Ta2W4C5N in Cm by rev-vdW-DF2 → V/N 10.7 Å³/atom
PbSi3Sn4 in Cm by PET-OMat-S (machine-learned potential) → V/N 30.8 Å³/atom
Zr3TaC4 in Pm-3m by MACE-MPA-0 (machine-learned potential) → V/N 12.6 Å³/atom
Sn3CSi8 in Cm by GGA-PBEsol → V/N 21.0 Å³/atom
Bi2Te2S in R3m by MACE-MPA-0+D3(BJ) (machine-learned potential) → V/N 30.8 Å³/atom; vs experimental value: Bi2Te2S (R-3m): volume = 32.48 Å³/atom (diffraction)
auricupride (AuCu3) by r²SCAN → V/N 13.0 Å³/atom; vs experimental value: volume = 13.08 Å³/atom (diffraction)
LuScOs4 in P6_3mc by r²SCAN → V/N 16.9 Å³/atom
Mg2Zn in I4/mmm by GGA-PBE → V/N 19.7 Å³/atom
Ca2Br3Cl in Pm by GGA-PBEsol → V/N 30.8 Å³/atom
SnGeTi2O8 in P3 by LDA+U → V/N 20.8 Å³/atom
Ba2MoWO8 in I-4 by BLYP → V/N 18.2 Å³/atom
YTaBr8 in P2 by PBE+D3(BJ) → V/N 32.5 Å³/atom